First-principles data

Q: What does DFT (LDA) give for MgCr2O4 (I4_1/amd)?
A: The net magnetization is 0.00 μ_B/atom.

Task: estimate the DFT (LDA) result for La2MoN2O2 (P-6m2) (at 20 GPa) (remark: doubtful).
Answer: net magnetization 0.00 μ_B/atom

Q: What does DFT (r2SCAN) give for RbMnTiF7 (Cmcm)?
A: The net magnetization is 0.50 μ_B/atom.

Experiment gives unstrained GdNi (orthorhombic CrB type, Cmcm) a saturation moment per atom of 3.6 μB (earlier magnetization measurement).
Task: estimate the DFT-PBE result for GdNi (Cmcm) (-1.2% uniaxial strain along [001]).
Answer: net magnetization 3.62 μ_B/atom

Q: What does DFT-PBE give for Zr4Mo5Mn3 (P6_3/mmc)?
A: The net magnetization is 0.00 μ_B/atom.

Q: What does DFT-PBE give for CdMnTi2O6 (R3)?
A: The net magnetization is 0.50 μ_B/atom.

Q: What does DFT-PBE give for La2RhCoZn2 (Pnma)?
A: The net magnetization is 0.00 μ_B/atom.

Task: estimate the DFT-PBE result for GeFe2O4 (Fd-3m).
Answer: net magnetization 1.14 μ_B/atom

Task: estimate the DFT-PBEsol result for SrCr2As2 (I4/mmm) (+3.6% uniaxial strain along [001]).
Answer: net magnetization 0.00 μ_B/atom

Q: What does revTPSS give for Co2InNi (Cmmm)?
A: The net magnetization is 0.75 μ_B/atom.

Q: What does rSCAN give for MoFeCu2 (Pmmm)?
A: The net magnetization is 0.00 μ_B/atom.

Q: What does PBE+U give for Cs2BiVO4 (C2)?
A: The net magnetization is 0.25 μ_B/atom.

Task: estimate the DFT (r2SCAN) result for Ba2InNiO5 (Fmmm).
Answer: net magnetization 0.22 μ_B/atom

Q: What does PBE+D3(BJ) give for InVS2Se2 (Cm) (+2.25% uniaxial strain along [001], other dimensions held)?
A: The net magnetization is 0.33 μ_B/atom.

Task: estimate the PBE+U result for CsMn2O3 (R-3m).
Answer: net magnetization 1.33 μ_B/atom

Q: What does DFT-PBE give for perovskite GdScO3 (-0.5% biaxial strain in the (001) plane)?
A: The net magnetization is 1.40 μ_B/atom.